DFT results

Calculations on Al<sub>4</sub>AuNi (P3m1) with MS-B86bl yield a volume of 15.1 Å³/atom.
Calculations on Fe3CoNi4 (P4/mmm) with PET-OMat-S (machine-learned potential) yield a volume of 11.1 Å³/atom.
With PET-OMAD-S (machine-learned potential), we obtain for Pd<sub>18</sub>Ta<sub>2</sub>Cd<sub>3</sub>Mg (I4mm) a volume of 15.2 Å³/atom.
Calculations on Mg<sub>2</sub>CdZr (P4/mmm) with LDA yield a volume of 20.0 Å³/atom.
With PBEsol, we obtain for HfScCu2Si2 (P21/m) (+2.4% biaxial strain in the (100) plane) a volume of 15.5 Å³/atom.
Experiment gives C12H10Cl2HgN2O4 (P-1) a volume of 11.63 Å³/atom (298 K, diffraction). Calculations on C12H10Cl2HgN2O4 (P-1) with rVV10 yield a volume of 11.1 Å³/atom.
Calculations on GeTiO<sub>3</sub> (I4/m) with PBEsol yield a volume of 13.6 Å³/atom.
When ZnSe (F-43m) is measured, the volume is 22.55 Å³/atom (diffraction). Calculations on zinc(II) selenide (R3m) with Stillinger-Weber (force field) yield a volume of 22.8 Å³/atom.
With WC, we obtain for Tl<sub>2</sub>ScYSe<sub>4</sub> (P2/m) a volume of 26.8 Å³/atom.
With PBEsol, we obtain for Pd<sub>2</sub>Rh<sub>2</sub>SbAs (P4mm) (-2% uniaxial deformation along [110]) a volume of 16.1 Å³/atom.
Calculations on Al<sub>3</sub>Zn<sub>6</sub>Sr<sub>3</sub>SiGe<sub>2</sub> (C2) with PET-OMat-S (machine-learned potential) yield a volume of 20.5 Å³/atom.
With HSE06, we obtain for In4GeO4 (Cmc21) a volume of 22.3 Å³/atom.